Simulation summary

monoclinic Ca₂Ni₂Zn [C2/m]
functional: PBEsol
volume per atom: 18.4 Å^3/atom

monoclinic BiSbTe₃ [P2₁/m]
functional: PBEsol
volume per atom: 34.6 Å^3/atom

B4NAs2Bi [I-4]
functional: PBEsol
volume per atom: 12.6 Å^3/atom

monoclinic AgInO₈Te₂ [C2/m], -1.5% biaxial strain in the (001) plane
functional: PET-MAD-S 1.6 (machine-learned potential)
volume per atom: 15.8 Å^3/atom

rhombohedral AgAuLaZn [R3m]
functional: r2SCAN
volume per atom: 22.4 Å^3/atom

tetragonal CCdN₂ [I-4m2]
functional: PBEsol
volume per atom: 16.6 Å^3/atom
lab value: CCdN2 (R-3m): volume 13.10 Å³/atom (diffraction)

trigonal Mg₃Pt₂Si₂Zn [P3m1]
functional: HSE06
volume per atom: 16.3 Å^3/atom

Hf2MoAl3 [R-3m]
functional: PBEsol
volume per atom: 17.2 Å^3/atom